At the rev-vdW-DF2 level, ordered MoS<sub>0.5</sub>Te<sub>1.5</sub> (space group P3m1) (+3% equibiaxial strain in (0001)) shows an a of 3.554 Å, a unit-cell edge length c of 26.86 Å, a mass per unit volume of 6.858 g cm⁻³, an average nearest-neighbor distance of 2.659 Å, a minimum distance from S to its nearest neighbors of 2.487 Å and a maximum distance from S to its first-shell neighbors of 2.489 Å. When LaMn7O12 (C2/m) is measured, the net moment is 0.2 μB/atom (a remanent moment, at a low temperature, by magnetisation measurements, on a polycrystal). According to N12, cubic LaMn<sub>7</sub>O<sub>12</sub> has a total magnetic moment per atom of 1.33 μ_B/atom. At the r2SCAN level, Mg<sub>2</sub>ScTaO<sub>6</sub> (space group R3) shows an enthalpy of formation of -3.32 eV/atom. According to r2SCAN, Co4Hf2Si3Ge (space group Amm2) has a V/N of 13.3 Å^3/atom.